DFT results

| formula | space group | system | method | remark | result | experiment |
|---|---|---|---|---|---|---|
| SiGe | I-4m2 | neutral Si vacancy (next to 2 Ge and 2 Si), 30-atom cell, Si-rich | r2SCAN | - | formation energy 3.6 eV | - |
| HfSi (hafnium monosilicide) | P63/mmc, no. 194 | - | PBEsol | - | density of states within about 0.2 eV of the Fermi level 0.341 states/eV per atom | - |
| CuSb4AlTe8 | C2/m, no. 12 | - | rev-vdW-DF2 | - | lattice constant a 26.79 Å; lattice constant b 4.240 Å; lattice constant c 7.314 Å; density 6.418 g/cm³; mean distance to the nearest neighbour 2.906 Å; β of the conventional cell 95.32 ° | - |
| TiSSe | R3m, no. 160 | isolated sheet, thickness of 5 layers | PBE+D3(BJ) | - | cleavage energy 0.5 J/m² | - |
| 1T-hafnium(IV) sulfide | P-3m1, no. 164 | bromine atom occupying a sulfur lattice site, 1-in-18 doping, with -3% equibiaxial strain parallel to (0001) | PBE+D3(BJ) | - | computed widest gap near the Fermi level 0.655 eV; computed gap between filled and empty levels 0.000 eV | undoped HfS2 (CdI2-type layered hexagonal, P-3m1): band gap 2.01 eV (single crystal, 300 K, optical absorption) |
| SrAg2AlSb | I4mm, no. 107 | lanthanum atom occupying a strontium lattice site, 1 out of 5 | PBEsol | - | density of states within about 0.4 eV of the Fermi level 0.284 states/eV per atom | - |
| NbWMo | Fmm2 | - | PET-OMat-S (machine-learned potential) | - | formation energy -0.1 eV per atom | - |
| SnGeSe4 | P2/m | sheet, 1 layer | PBE+D3(BJ) | - | cleavage energy 0.4 J/m² | - |
| AuGaAl | P4mm, no. 99 | (110) surface plane, d_slab = 8.6 Å | PBEsol | - | density of states within about 0.2 eV of the Fermi level 0.331 states/eV per atom | - |
| rhombohedral Bi2Se3 | R-3m | - | PBE+D3(BJ) | - | volume 28 Å³ per atom | volume 28.38 Å³/atom (diffraction) |
| LiTa2S4 | P-3m1, no. 164 | isolated sheet, 1 layer thick | PBE+D3(BJ) | - | work function 5.8 eV | - |
| HfSeTe | P2/m, no. 10 | isolated sheet, thickness of 2 layers | PET-OMAD-S+D3(BJ) (machine-learned potential) | - | cleavage energy 0.8 J/m² | - |
| GeO2 | - | (001) film, about 9 Å thick, with Se for the outermost O | optB88-vdW | - | density of states within about 0.2 eV of the Fermi level 0.361 states/eV per atom | - |
| NbWMo2S8 | P-6m2, no. 187 | - | LDA (VWN) | doubtful: it includes the strain energy of another functional's geometry | energy of mixing from WMoS4 and NbMoS4 in the P-6m2 structure 3.735 meV/atom | - |
| KTaS3 | R3m, no. 160 | - | PBEsol | - | computed band gap 0.2 eV | - |
| elemental silicon-II | - | (001) surface plane, d_slab = 8.6 Å | SCC-DFTB (tight binding) | - | surface energy 1.1 J/m² | Si (Fd-3m): surface energy 1.24 J/m² (single crystal, solid-vapour) |
| ordered Ta0.5Nb0.5N | P-6m2, no. 187 | bismuth atom occupying a tantalum lattice site, 1 out of 9 | PBEsol | - | substitution energy 6.3 eV | - |
| ZrTe2 (zirconium(IV) telluride) | P-3m1, no. 164 | isolated sheet, thickness of 3 layers | r2SCAN | - | work function 5.0 eV | - |
| CoFe | R-3m, no. 166 | (11-20) surface plane, d_slab = 7.6 Å | LDA | - | work function 3.8 eV | - |
| ScTaB2 | Pmn21, no. 31 | (100) surface plane, d_slab = 9.4 Å | PBEsol | - | work function 3.7 eV | - |
| HfVTe4 | P2/m | sheet, 2 layers | LDA | - | density of states within about 0.2 eV of the Fermi level 0.588 states/eV per atom; spin polarisation near the Fermi level 50.39 %; largest spin moment on one atom 1.175 μB | - |
| ordered W0.5Mo0.5Te2 | Pm, no. 6 | isolated sheet, 1 layer thick | optB88-vdW | - | density of states within about 0.2 eV of the Fermi level 0.188 states/eV per atom | - |
| body-centered tetragonal zinc monoxide | - | fluorine atom occupying an oxygen lattice site, 1 out of 16 | r2SCAN | doubtful: it includes the strain energy of another functional's geometry | substitution energy 0.2 eV | - |
| SrSnF4 | R-3m | H substituting for F (next to 3 Sn and 1 Sr), 1 in 16 | PBEsol | - | computed widest gap near the Fermi level 2.658 eV; computed gap between filled and empty levels 2.658 eV | - |